Calculated properties

formula & symmetry & case & experiment & theory & V/N [Å³ per atom] \\
\hline
NaFe$_4$V$_3$O$_{12}$ & #2 & - & - & PBE+U & 10.5 \\
layered perovskite cesium antimony bromide & - & +2% uniaxial deformation along [1$\bar{1}$00] & unstrained Cs3Sb2Br9 (P-3m1): volume 37.80 Å³/atom (diffraction) & DFT (r2SCAN) & 38.9 \\
ordered Mg$_{0.375}$Zn$_{0.625}$O & #6 & +1% (001) biaxial strain & - & rigid-ion Morse (force field) & 12.3 \\
Fe3NiCr8O16 & P1 & - & - & PBE+U & 11.1 \\
niobium arsenide (NbAs) & #109 & +1% (001) biaxial strain & unstrained NbAs (I41md): volume 17.39 Å³/atom (diffraction) & PET-OMAD-S (machine-learned potential) & 17.4 \\
Pb$_6$SSe$_2$Te$_3$ & #12 & - & - & PET-OMat-S (machine-learned potential) & 32.1 \\
scandium oxide (Sc$_2$O$_3$) & #167 & external pressure of 4 GPa & Sc2O3 (Ia-3) at ambient pressure: volume 11.89 Å³/atom (296 K, diffraction) & DFT (PBE) & 11.6 \\
TiTaAl$_6$ & #123 & -0.5% (001) biaxial strain & - & EAM (force field) & 16.8 \\
Ge8S3Se2Te3 & C2/m & at 4.5 GPa & - & SevenNet-l3i5 (machine-learned potential) & 21.5 \\
Al2Au2Pr & P4/nmm & (110) biaxial strain, ε = +0.75% & - & SevenNet-l3i5 (machine-learned potential) & 20.9 \\
Pd$_3$Bi$_2$CuSn$_2$ & #25 & - & - & MACE-MPA-0 (machine-learned potential) & 21.8 \\
InAuS$_3$ & #9 & +1.5% (001) biaxial strain & - & PET-OMAD-S (machine-learned potential) & 24.0 \\
Cu2GaAlO4 & P-3m1 & - & - & DFT (LDA) & 10.2 \\
CeNiGa & #189 & - & - & DFT (LDA) & 16.9 \\
CoNiSn$_8$ & #21 & - & - & vdW-DF-cx & 22.6 \\
Nb$_4$VN$_5$ & #187 & -1% (0001) biaxial strain & - & PET-OMat-S (machine-learned potential) & 10.5 \\